First-principles data

Compound; Space group; System; measured; Theory; Remark; Result
tetragonal AgInTe2; I-42m, no. 121; under biaxial strain of +1% in the (110) plane; "unstrained AgInTe2 (I-42d): electronic permittivity = 6.48 (300 K, E perpendicular to [111]); unstrained AgInTe2 (chalcopyrite, I-42d): refractive index = 3.4"; DFT-r2SCAN; -; "softest optical mode frequency at q = 0 (negative if unstable) 34.30 cm⁻¹; direction-averaged optical dielectric constant 7.513; directionally averaged long-wavelength refractive index 2.741"
tetragonal BaGa2Ge2; I4/mmm, no. 139; -; -; DFT-HSE06; -; compression modulus 46 GPa
tetragonal Ba2AgCuTe2F2; P-4m2, no. 115; -; -; r2SCAN+D3(BJ)-ATM; without LO-TO splitting; maximum zone-center phonon frequency (no LO-TO splitting) 249 cm⁻¹
tetragonal Hf2WPd; P4/mmm, no. 123; -; -; DFT-r2SCAN; without LO-TO splitting; maximum zone-center phonon frequency (no LO-TO splitting) 170 cm⁻¹
orthorhombic MoSbAs; Cmc2_1, no. 36; -; -; DFT-PBEsol; -; average volume per atom 19.0 A^3/atom
rhombohedral MnS2; R-3m, no. 166; -; -; rVV10; -; net spin moment 0.98 μB/atom
LaCuO2; P63/mmc; +1% biaxial strain in the (0001) plane; -; DFT-r2SCAN; -; calculated lowest direct bandgap 2.722 eV
monoclinic SrMgAsO4F; C2/c, no. 15; -; -; DFT-PBEsol; -; E_form -2.55 eV/atom
Na2HOBr; P21/m; -; -; DFT-r2SCAN; -; highest Gamma-point phonon wavenumber of the calculated cell 3765 cm⁻¹
orthorhombic WTi3Si4; Pmm2, no. 25; -; -; DFT-r2SCAN; -; "lattice parameter a 3.002 Å; b-axis lattice constant 8.128 Å; cell parameter along the c axis 4.827 Å; crystal density 6.200 g/cm³; average nearest-neighbor distance ⟨dNN⟩ 2.615 Å"
tetragonal V2Co3; I4/mmm, no. 139; under 16 GPa pressure; -; SevenNet-l3i5 (machine-learned potential); -; average volume per atom 10.8 A^3/atom
SrAgBi; I41md; at 2 GPa; SrAgBi (P63/mmc) at ambient pressure: volume = 29.10 Å³/atom (diffraction); MACE-MPA-0 (machine-learned potential); -; average volume per atom 30.4 A^3/atom